Task: estimate the LDA result for the (100) surface of KZnBi (space group P4/nmm) (4.7 Å film).
Answer: work function Φ 3.10 eV

Task: estimate the GGA-PBE result for the (100) surface of LaNiBN (space group P4/nmm) (5.6 Å film).
Answer: work function Φ 2.92 eV

Task: estimate the RPBE result for the GeNi2Si(1 0 0) surface (space group P21, No. 4) (4.5 Å thick).
Answer: work function Φ 4.32 eV

Task: estimate the GGA-PBEsol result for the neutral Te vacancy (next to 4 Te and 2 Zr) in a sheet of Te5Zr (36 atoms/cell) (remark: doubtful).
Answer: work function Φ 4.43 eV

Q: What does GGA-PBEsol give for the CNNb2(1 0 0) surface (space group Imm2, No. 44) (7.4 Å thick)?
A: The work function Φ is 4.01 eV.

Task: estimate the r²SCAN result for the Au2P2Pb(1 1 0) surface (space group Cmcm, No. 63) (12.7 Å thick).
Answer: work function Φ 4.59 eV

Q: What does PBE+rVV10L give for the MoNiSi(1 1 0) surface (space group F-43m, No. 216) (9.9 Å thick)?
A: The work function Φ is 4.85 eV.

Task: estimate the GGA-PBE result for the (111) surface of NiSi2 (space group Fm-3m) (18.7 Å film).
Answer: work function Φ 4.53 eV
Experimentally, NiSi2 (Fm-3m) has a work function of 5.03 eV.

Task: estimate the GGA-PBEsol result for the (010) surface of FeNiB2 (space group Pmn21) (5.2 Å film).
Answer: work function Φ 4.64 eV

Q: What does r²SCAN give for a (001) film of NiSi (about 11 Å thick, with platinum in place of the outermost nickel)?
A: The work function Φ is 4.66 eV.

Task: estimate the GGA-PBEsol result for the BRh(10-10) surface (space group P63/mmc, No. 194) (5.8 Å thick).
Answer: work function Φ 4.49 eV

Q: What does GGA-PBE give for the (001) surface of rock-salt TiC (space group Fm-3m) (13.0 Å film)?
A: The work function Φ is 4.52 eV.
As measured, the (001) surface of TiC (Fm-3m) has a work function of 3.8 eV ((001) face, experiment quoted from Oshima et al.).

Q: What does LDA give for a sheet of SSe3SnZr (space group Cm, No. 8) (1-layer-thick film) (remark: doubtful)?
A: The work function Φ is 5.98 eV.

Q: What does GGA-PBE give for the (001) surface of MnP-type PdSi (space group Pnma) (15.4 Å film)?
A: The work function Φ is 4.64 eV.

Task: estimate the LAK result for the layered CoLiO2(11-20) surface (4.2 Å thick).
Answer: work function Φ 4.63 eV
When CoLiO2 (R-3m) is measured, the work function is 4.36 eV (p-type).

Q: What does GGA-PBEsol give for the (010) surface of VNbS4 (space group Cmmm) (16.6 Å film)?
A: The work function Φ is 5.44 eV.